* TlSe-type thallium monosulfide, at the lattice parameters of TlSe: LDA (remark: without LO-TO splitting) highest zone-center phonon frequency 291 cm⁻¹
* BrNZn2 in No. 156, at the lattice parameters of Zn2NI: vdW-DF-cx (remark: without LO-TO splitting) highest zone-center phonon frequency 584 cm⁻¹
* Fe5Co6Pt2Ni in P4mm: PET-OMat-S (machine-learned potential) (remark: without LO-TO splitting) highest zone-center phonon frequency 279 cm⁻¹
* beta-MgCl2 in P-3m1: PBE+D3(BJ) (remark: without LO-TO splitting) highest zone-center phonon frequency 349 cm⁻¹
* BaO6SnSrTi in No. 47, at 7.5 GPa: rigid-ion Morse (force field) (remark: without LO-TO splitting) highest zone-center phonon frequency 808 cm⁻¹
* Ba3In2O3Te3 in No. 44: MACE-MPA-0 (machine-learned potential) (remark: without LO-TO splitting) highest zone-center phonon frequency 548 cm⁻¹
* AsRbSZn2 in No. 119: PET-MAD-S 1.6 (machine-learned potential) (remark: without LO-TO splitting) highest zone-center phonon frequency 352 cm⁻¹
* gallium(II) selenide, atomically thin sheet: r²SCAN (remark: without LO-TO splitting) highest zone-center phonon frequency 308 cm⁻¹
* ordered Cd0.5Zn0.5S in No. 156: GGA-PBEsol (remark: without LO-TO splitting) highest zone-center phonon frequency 325 cm⁻¹
* TiW in Cmmm: GGA-PBE (remark: without LO-TO splitting) highest zone-center phonon frequency 232 cm⁻¹
* BInN2 in No. 160: PET-OMat-S (machine-learned potential) (remark: without LO-TO splitting) highest zone-center phonon frequency 1141 cm⁻¹
* Ga2SeS in R3m, +1.12% shear strain between [1-100] and [0001]: PBE+D3(BJ) (remark: without LO-TO splitting) highest zone-center phonon frequency 331 cm⁻¹ [lab value: unstrained GaSe0.5S0.5 (alloy, layered hexagonal, P63/mmc): highest zone-centre phonon 340 cm⁻¹ (Raman spectroscopy)]
* IrNa4O4 in No. 87, at 10 GPa: GGA-PBEsol (remark: without LO-TO splitting) highest zone-center phonon frequency 756 cm⁻¹
* SnSi4C5 in I-4m2: GGA-PBEsol (remark: without LO-TO splitting) highest zone-center phonon frequency 874 cm⁻¹
* SnSi7Ge8 in P-4m2: GFN1-xTB (tight binding) (remark: without LO-TO splitting) highest zone-center phonon frequency 348 cm⁻¹
* In3GaSe2S2 in P3m1: r2SCAN+rVV10 (remark: without LO-TO splitting) highest zone-center phonon frequency 293 cm⁻¹
* Ir3O8Ru in No. 65: PET-OMat-S (machine-learned potential) (remark: without LO-TO splitting) highest zone-center phonon frequency 729 cm⁻¹
* ordered CdS0.5Se0.5 in No. 156, +3% uniaxial strain parallel to [0001]: GGA-PBE (remark: without LO-TO splitting) highest zone-center phonon frequency 239 cm⁻¹
* ordered PbSe0.5S0.5 in No. 115: GGA-PBEsol (remark: without LO-TO splitting) highest zone-center phonon frequency 197 cm⁻¹
* NaSr2SiI in P4mm, +2% uniaxial strain along [001]: PET-OMat-S (machine-learned potential) (remark: without LO-TO splitting) highest zone-center phonon frequency 228 cm⁻¹
* Al4MgN6Zr in No. 8: PET-OMAD-S (machine-learned potential) (remark: without LO-TO splitting) highest zone-center phonon frequency 742 cm⁻¹
* Li3NO4 in No. 62: GGA-PBE (remark: without LO-TO splitting) highest zone-center phonon frequency 1025 cm⁻¹
* Pt3Cu in Pmmm, at 5 GPa: PET-MAD-S 1.6 (machine-learned potential) (remark: without LO-TO splitting) highest zone-center phonon frequency 211 cm⁻¹
* wurtzite indium(III) nitride: GGA-PBEsol (remark: without LO-TO splitting) highest zone-center phonon frequency 562 cm⁻¹ [lab value: InN (F-43m): highest zone-centre phonon 457 cm⁻¹ (film, Raman scattering)]
* ordered Ga0.5Al0.5As0.5Sb0.5 in No. 156, biaxially strained by +0.8% in the (0001) plane: PET-OMat-S (machine-learned potential) (remark: without LO-TO splitting) highest zone-center phonon frequency 305 cm⁻¹
* Sr2ZrHfO6 in P4/mmm: GGA-PBE (remark: without LO-TO splitting) highest zone-center phonon frequency 806 cm⁻¹
* L12 TiPt3 in Pm-3m, +2.4% biaxial strain in the (001) plane, other dimensions held: AM05 (remark: doubtful: the differences between the cells may be largely numerical noise or rounding; without LO-TO splitting) highest zone-center phonon frequency 157 cm⁻¹
* tantalum disilicide in No. 139, at the lattice parameters of WSi2: SevenNet-0 (machine-learned potential) (remark: without LO-TO splitting) highest zone-center phonon frequency 380 cm⁻¹
* MoTa in No. 65, sheared by +3.6% between the [100] and [010] axes: PET-MAD-S 1.6 (machine-learned potential) (remark: without LO-TO splitting) highest zone-center phonon frequency 186 cm⁻¹
* cobalt(II) selenide in No. 194, at 4 GPa: PET-OMat-S (machine-learned potential) (remark: without LO-TO splitting) highest zone-center phonon frequency 241 cm⁻¹
* BaO9Sr2Ti3 in No. 65: rigid-ion Morse (force field) (remark: without LO-TO splitting) highest zone-center phonon frequency 725 cm⁻¹
* ordered W0.5Mo0.5SSe in No. 156, biaxially strained by -2% in the (0001) plane: GFN1-xTB (tight binding) (remark: without LO-TO splitting) highest zone-center phonon frequency 429 cm⁻¹